{"compound": "orthorhombic ScRhGe2", "space_group": "No. 55", "method": "r²SCAN", "calculated density [g/cc]": 7.42, "formation energy ΔEcp relative to the most competing phases [meV/atom]": -2, "cohesive energy Ec [eV per atom]": 5.10, "DOS(EF) [per eV per atom]": 0.34}
{"compound": "cubic ordered CsIn0.5Ga0.5Br3", "space_group": "No. 225", "method": "r2SCAN+rVV10", "calculated bandgap energy [eV]": 0.4}
{"compound": "hexagonal SrPd2Ag3", "space_group": "No. 191", "method": "r²SCAN", "r2SCAN square-wire resistivity ρ (w = 8 nm, T = 300 K) [μΩ·cm]": 20.8}
{"compound": "Na5O2", "space_group": "R-3m", "method": "r2SCAN+rVV10, from the optical spectrum", "intraband plasma frequency [eV]": 2.37}
{"compound": "monoclinic Cd3AsI3", "space_group": "No. 6", "method": "perturbation theory for the dielectric response (r2SCAN)", "optical dielectric constant entering the Fröhlich polaron model": 5.41}
{"compound": "rhombohedral CsBiF6", "space_group": "No. 148", "method": "r²SCAN", "calculated bandgap energy [eV]": 3.9}
{"compound": "tetragonal KFeSe2", "space_group": "No. 119", "method": "HSE", "calculated bandgap energy [eV]": 1.5}
{"compound": "AuCd-type MoPt", "method": "r²SCAN", "calculated density [g/cc]": 15.98, "formation energy ΔEcp relative to the most competing phases [meV/atom]": -58, "cohesive energy Ec [eV per atom]": 6.00, "DOS(EF) [per eV per atom]": 0.69, "experiment": "MoPt (phase not stated): density 15.7 g/cm³ (approximate)"}
{"compound": "monoclinic ordered SrCd0.5Zn0.5O2", "space_group": "No. 11", "method": "HSE", "formation energy [eV per atom]": -2.0}
{"compound": "CsHfF5", "space_group": "Cm", "method": "r²SCAN", "electronic part of the relative permittivity (εel)": 2.33, "frequency of the lowest Γ-point optical mode [cm-1]": -54, "highest Γ-point phonon frequency including LO–TO splitting [cm-1]": 622}
{"compound": "hexagonal ZnTe", "space_group": "No. 186", "system": "start: r²SCAN", "method": "derived from G0W0 from r2SCAN", "calculated absolute deviation of the G₀W₀ quasiparticle gap from 2.3 eV [eV]": 0.33}
{"compound": "B2 LaZn", "method": "r²SCAN", "atomic volume [Å3/atom]": 26, "experiment": "volume 26.37 Å³/atom (diffraction)"}
{"compound": "perovskite KMgF3", "space_group": "Pm-3m", "method": "r2SCAN+rVV10", "net spin moment [Bohr magnetons per atom]": 0.0}
{"compound": "RuZn", "space_group": "P4/nmm", "method": "isotropic Eliashberg theory in r2SCAN", "Tc obtained from the isotropic Eliashberg equations with the r²SCAN functional [K]": 0.1}
{"compound": "tetragonal RbScOF2", "space_group": "No. 123", "method": "r2SCAN, of the electrons alone, at long wavelengths", "refractive index": 1.728, "Δn": 0.314}
{"compound": "hexagonal CsNb9S18", "space_group": "No. 187", "system": "wavelength: 555, thickness: 200", "method": "GGA-PBEsol", "polarization contrast in reflectance at 555 nm [points]": 8}
{"compound": "Ge2SbP3", "space_group": "Pnma", "system": "temperature: 300, bands: hse06, carriers: holes, doping: 19", "method": "strained cells' stresses (r2SCAN)", "AMSET input longitudinal modulus [GPa]": 43}
{"compound": "trigonal Rb2TlCl3", "space_group": "No. 164", "method": "r2SCAN+rVV10", "calculated bandgap energy [eV]": 4.5}
{"compound": "rhombohedral ordered Y2Se1.5S1.5", "space_group": "No. 155", "method": "PBEsol, quasi-harmonic to first order", "PBEsol coefficient of linear thermal expansion (CLTE) at 300 K, averaged over the three axes [ppm/K]": 6.1, "mean linear CTE (300–1000 K, PBEsol) [ppm/K]": 6.6, "PBEsol Grüneisen parameter γ at 300 K": 0.85}
{"compound": "CuMo3Te4", "space_group": "P-1", "method": "r²SCAN", "calculated density [g/cc]": 7.59, "formation energy ΔEcp relative to the most competing phases [meV/atom]": 53, "cohesive energy Ec [eV per atom]": 3.94, "DOS(EF) [per eV per atom]": 0.40}
{"compound": "yavapaiite-type BaHf(PO4)2", "method": "r²SCAN", "formation energy [eV per atom]": -3.1}
{"compound": "monoclinic ordered LuCuSe1.5S0.5", "space_group": "No. 11", "method": "r2SCAN+D4", "net spin moment [Bohr magnetons per atom]": 0.0}
{"compound": "orthorhombic CaBeSi2", "space_group": "No. 63", "method": "vdW-DF-cx", "atomic volume [Å3/atom]": 17}
{"compound": "tetragonal ordered Hf0.5Ti0.5Ga", "space_group": "No. 123", "method": "GGA-PBEsol", "electron-phonon resistivity at 300 K along the direction of highest conductivity [μΩ·cm]": 16.59, "electrical resistivity anisotropy ratio (max/min)": 2.02, "electron-phonon resistivity at 77 K in the Ziman approximation [μΩ·cm]": 3.37, "temperature coefficient of the phonon-limited resistivity at 300 K [% per K]": 0.36, "τ_Drude(300 K) [fs]": 8.9, "PBEsol plasma energy [eV]": 5.26}
{"compound": "hexagonal TlBr", "space_group": "No. 194", "method": "r2SCAN+rVV10", "calculated density [g/cc]": 6.56, "formation energy ΔEcp relative to the most competing phases [meV/atom]": 36, "cohesive energy Ec [eV per atom]": 2.82, "experiment": "TlBr (Pm-3m): cohesive energy 111.5 kcal/mol (experimental atomization energy per formula unit); TlBr (cubic, Pm-3m): density 7.56 g/cm³ (298 K)"}
{"compound": "Ge3Se2Br2", "space_group": "Cm", "method": "r2SCAN+rVV10", "calculated bandgap energy [eV]": 1.0}
{"compound": "orthorhombic SiS2", "space_group": "No. 72", "method": "r2SCAN+D3", "calculated density [g/cc]": 2.10, "formation energy ΔEcp relative to the most competing phases [meV/atom]": 6, "experiment": "density 2.04 g/cm³ (orthorhombic)"}
{"compound": "hexagonal ThPdBi", "space_group": "No. 189", "method": "r2SCAN+rVV10", "formation energy [eV per atom]": -0.7}
{"compound": "CaAc3P2Te2", "space_group": "R-3m", "method": "r²SCAN", "formation energy [eV per atom]": -1.9}
{"compound": "orthorhombic PbMgSe2", "space_group": "No. 31", "method": "rev-vdW-DF2", "formation energy ΔEcp relative to the most competing phases [meV/atom]": 47}
{"compound": "orthorhombic TiWO2F6", "space_group": "No. 38", "method": "r2SCAN+rVV10", "atomic volume [Å3/atom]": 12}
{"compound": "rhombohedral RbTlBi2S4", "space_group": "No. 166", "method": "G0W0 with spin-orbit coupling", "calculated bandgap energy [eV]": 1.0}